Compound  Symmetry  System  Theory  Result  measured
AsS₂  No. 12  uniaxial [010] strain of +2%  HSE06+D3  lattice constant a 12.31 Å; lattice constant b 3.747 Å; lattice constant c 6.786 Å; density 3.243 g/cm³; mean distance to the nearest neighbour 2.159 Å; shortest distance from S to its first shell of neighbours 2.050 Å  -
C₆H₁₀O₆  No. 5  at 6 GPa  HSE06+D3  lattice constant a 14.35 Å; lattice constant b 3.848 Å; lattice constant c 6.468 Å; density 1.857 g/cm³; mean distance to the nearest neighbour 1.131 Å; shortest distance from H to its first shell of neighbours 1.029 Å  -
BaCa₃O₄  No. 65  at 1.5 GPa  HSE  lattice constant a 7.079 Å; lattice constant b 9.977 Å; lattice constant c 3.510 Å; density 4.308 g/cm³; mean distance to the nearest neighbour 2.443 Å; shortest distance from O to its first shell of neighbours 2.389 Å  -
K₂NiPbO₄  No. 10  FM  r²SCAN  lattice constant a 5.559 Å; lattice constant b 3.326 Å; lattice constant c 6.307 Å; density 6.070 g/cm³; mean distance to the nearest neighbour 2.264 Å; β of the conventional cell 106.8 °  -
Zr2S  P63/mmc  at 2.5 GPa  r²SCAN  lattice constant a 3.420 Å; lattice constant c 11.87 Å; density 5.924 g/cm³; mean distance to the nearest neighbour 2.637 Å; shortest distance from S to its first shell of neighbours 2.637 Å; longest distance from S to its first shell of neighbours 2.637 Å  -
InGa₇Se₇S  No. 156  -  r2SCAN+D3(BJ)  lattice constant a 3.762 Å; lattice constant c 32.23 Å; density 4.993 g/cm³; mean distance to the nearest neighbour 2.457 Å; shortest distance from In to its first shell of neighbours 2.587 Å; longest distance from In to its first shell of neighbours 2.605 Å  -
PtTa₂S₄Se₂  No. 12  at 1.5 GPa  r2SCAN+D3(BJ)  lattice constant a 11.90 Å; lattice constant b 3.289 Å; lattice constant c 9.847 Å; density 7.961 g/cm³; mean distance to the nearest neighbour 2.417 Å; shortest distance from Ta to its first shell of neighbours 2.469 Å  -
TiRu₂MoN₄  No. 164  at 6 GPa  r²SCAN  lattice constant a 2.866 Å; lattice constant c 10.98 Å; density 8.541 g/cm³; mean distance to the nearest neighbour 2.109 Å; shortest distance from Mo to its first shell of neighbours 2.140 Å; longest distance from Mo to its first shell of neighbours 2.140 Å  -
Pt4CoNi  P4/nmm  -  GGA-PBEsol  lattice constant a 2.705 Å; lattice constant c 22.35 Å; density 18.24 g/cm³; mean distance to the nearest neighbour 2.596 Å; shortest distance from Pt to its first shell of neighbours 2.591 Å; longest distance from Pt to its first shell of neighbours 2.834 Å  -
HfVO4  C2/m  +2.4% biaxial strain in the (001) plane  HSE  lattice constant a 12.96 Å; lattice constant b 3.946 Å; lattice constant c 6.541 Å; density 6.107 g/cm³; mean distance to the nearest neighbour 1.897 Å; shortest distance from V to its first shell of neighbours 1.661 Å  -
HfZr₂SiC₄  No. 156  -  HSE  lattice constant a 3.453 Å; lattice constant c 11.39 Å; density 6.170 g/cm³; mean distance to the nearest neighbour 2.069 Å; shortest distance from Hf to its first shell of neighbours 2.129 Å; longest distance from Hf to its first shell of neighbours 2.198 Å  -
Ba2TaSnO6  P4/mmm  -  r²SCAN  lattice constant a 4.153 Å; lattice constant c 8.418 Å; density 7.668 g/cm³; mean distance to the nearest neighbour 2.212 Å  -
C10H3Br2Cl2IN2  P1  -  r2SCAN+D3(BJ)  lattice constant a 6.865 Å; lattice constant b 9.053 Å; lattice constant c 11.76 Å; density 2.538 g/cm³; mean distance to the nearest neighbour 1.403 Å; shortest distance from N to its first shell of neighbours 1.319 Å  a = 6.89, b = 9.064, c = 11.774 Å (single crystal, 110 K, single-crystal X-ray diffraction, on the paper's own axes)
Cs₂TlCl₅  No. 107  -  HSE  lattice constant a 7.910 Å; lattice constant c 9.865 Å; density 3.484 g/cm³; mean distance to the nearest neighbour 2.803 Å; shortest distance from Cl to its first shell of neighbours 2.455 Å; longest distance from Cl to its first shell of neighbours 2.545 Å  -
chalcopyrite silver aluminum diselenide  -  uniaxial [001] strain of -1%  HSE  lattice constant a 6.030 Å; lattice constant c 10.86 Å; density 4.924 g/cm³; mean distance to the nearest neighbour 2.465 Å; shortest distance from Se to its first shell of neighbours 2.395 Å; longest distance from Se to its first shell of neighbours 2.674 Å  unstrained AgAlSe2 (I-42d): a = 5.974 Å (powder X-ray diffraction); unstrained AgAlSe2 (chalcopyrite, I-42d): density = 5.07 g/cm³ (X-ray)
IrNi3Cu6Al2  P3m1  -  r²SCAN  lattice constant a 4.053 Å; lattice constant c 9.939 Å; density 9.436 g/cm³; mean distance to the nearest neighbour 2.444 Å  -